Simulation summary

SrB2PbSe6 (space group R-3) was studied in PBEsol, where its formation energy equals -0.4 eV per atom.
Cu2Al5 (space group R-3m) (+0.8% biaxial strain in the (0001) plane) was studied in SevenNet-l3i5 (machine-learned potential), where its energy relative to the unstrained cell equals 0.695 meV/atom and its mean in-plane stress, positive in tension equals 0.920 GPa.
CsHgBr3 (space group Pm-3m) was studied in TPSS, where its density of states within about 0.2 eV of the Fermi level equals 0.169 states/eV per atom.
Within PBEsol, SrCaS4 (space group P4/nbm) is found to have an extinction coefficient at 193 nm of 1.580.
carbon dioxide-III (space group Cmce) (P = 4 GPa) was studied in HSE06+D3, where its lowest optical phonon at the zone centre (negative if imaginary) equals 88.90 cm⁻¹.
ZnAl2B6 (space group P6/mmm) was studied in r2SCAN, where its volume equals 9 Å³ per atom.
K2NiF4-type calcium orthosilicate (P = 8 GPa) was studied in PBEsol, where its volume equals 10 Å³ per atom. In the lab, Ca2SiO4 (P21/c) at ambient pressure shows a volume of 12.32 Å³/atom (diffraction).
La2Pd5PtSi (space group Cm) was studied in r2SCAN, where its volume equals 19 Å³ per atom.
Within PBEsol+SOC, VSb3Se8 (space group R-3m) is found to have a density of states within about 0.4 eV of the Fermi level of 0.396 states/eV per atom, a largest spin moment on one atom of 1.301 μB and a largest orbital moment on one atom, in size of 0.027 μB.
Zn2MnO3 (space group P-3m1) was studied in rigid-ion Morse (force field), where its bulk modulus equals 166 GPa.
Within PET-OMAD-S (machine-learned potential), ordered RhIn0.2Al0.8 (space group P4/mmm) is found to have an elastic constant C44 of 97.00 GPa, a Poisson's ratio (Hill average) of 0.292, a longitudinal speed of sound in a polycrystal of 5.775 km/s, a transverse speed of sound in a polycrystal of 3.131 km/s and an elastic Debye temperature of 434.3 K.
TaMn2Ga (space group P4/mmm) ((001) plane strained biaxially by +2.4%) was studied in r2SCAN (remark: doubtful: it relaxed to a cell whose proportions differ from the given one's by over 8%), where its density of states within about 0.2 eV of the Fermi level equals 0.581 states/eV per atom, its mean Fermi velocity equals 3.336 10⁵ m/s, its spin polarisation near the Fermi level equals 39.86 %, its largest spin moment on one atom equals 2.714 μB, its energy relative to the unstrained cell equals -4.855 meV/atom and its mean in-plane stress, positive in tension equals -1.220 GPa.
CoGeSi (space group P6_3/mmc) was studied in SCAN, where its density of states within about 0.2 eV of the Fermi level equals 0.578 states/eV per atom.
Ca5P8 (space group C2/m) (+1% biaxial strain in the (001) plane) was studied in LDA, where its mean electron effective mass equals 0.50 electron masses.
MgBi2O6 (space group C2/m) was studied in LDA (remark: doubtful: it includes the strain energy of another functional's geometry), where its formation energy equals -1.4 eV per atom.
Within r2SCAN+rVV10, TiTe2 (titanium(IV) telluride) (space group Cmce) is found to have a reflectance at 589 nm of 31.67 %, a refractive index at 589 nm of 2.904, an extinction coefficient at 589 nm of 1.326, a refractive index at 193 nm of 1.715 and an extinction coefficient at 193 nm of 0.904.